Computed values

When CaSnZr₂O₆ in P4/mmm, No. 123 is calculated with PBEsol, the density ρ is 5.227 g/cc, the average nearest-neighbor distance is 2.216 angstrom, the length of lattice vector a is 4.108 angstrom, the lattice parameter c is 8.229 angstrom and the ⟨dNN⟩ (Ca site, 12-fold coordination) is 2.866 angstrom.
We ran r²SCAN+D3(BJ) on AgGaS2 in P3m1 and found that its density ρ is 4.468 g/cc, its average nearest-neighbor distance is 2.332 angstrom, its length of lattice vector a is 3.808 angstrom, its lattice parameter c is 14.30 angstrom and its ⟨dNN⟩ (Ag site, 4-fold coordination) is 2.548 angstrom. As measured, AgGaS2 (chalcopyrite, I-42d) has a density of 4.72 g/cm³ (X-ray).
When ordered HfS₁.₇₅Se₀.₂₅ in R3m, No. 160 is calculated with PBE, the density ρ is 5.916 g/cc, the average nearest-neighbor distance is 2.570 angstrom, the length of lattice vector a is 7.416 angstrom, the lattice parameter c is 17.99 angstrom and the ⟨dNN⟩ (Hf site, 6-fold coordination) is 2.576 angstrom.
When 4H-SiC in P63mc is calculated with PBEsol, the density ρ is 3.221 g/cc, the average nearest-neighbor distance is 1.885 angstrom, the length of lattice vector a is 3.078 angstrom, the lattice parameter c is 10.08 angstrom and the smallest separation between any silicon atom and another atom is 1.883 angstrom. Experiment gives it a density of 3.2 g/cm³ (4H) and a = 3.07, c = 10.1 Å (4H, 300 K).
When ordered Ta₀.₅Nb₀.₅Sb in Imm2, No. 44 is calculated with LDA, the density ρ is 10.54 g/cc, the average nearest-neighbor distance is 2.759 angstrom, the length of lattice vector a is 3.671 angstrom, the unit-cell parameter b is 3.694 angstrom, the lattice parameter c is 12.02 angstrom and the ⟨dNN⟩ (Sb site, 6-fold coordination) is 2.768 angstrom.
We ran PBE on cubic double perovskite Ba₂BiTaO₆ and found that its density ρ is 7.702 g/cc, its average nearest-neighbor distance is 2.253 angstrom, its length of lattice vector a is 8.689 angstrom and its smallest separation between any bismuth atom and another atom is 2.340 angstrom.
We ran r2SCAN on In6AlP5As2 in I4mm and found that its density ρ is 5.716 g/cc, its average nearest-neighbor distance is 2.628 angstrom, its length of lattice vector a is 3.841 angstrom, its lattice parameter c is 40.19 angstrom and its ⟨dNN⟩ (Al site, 6-fold coordination) is 2.621 angstrom.
When SrCuSb in P6₃/mmc, No. 194 is calculated with PBEsol, the density ρ is 6.001 g/cc, the average nearest-neighbor distance is 2.846 angstrom, the length of lattice vector a is 4.465 angstrom, the lattice parameter c is 8.747 angstrom and the ⟨dNN⟩ (Sb site, 3-fold coordination) is 2.578 angstrom. When it is measured, a = 4.527, c = 8.749 Å (295 K, powder XRD).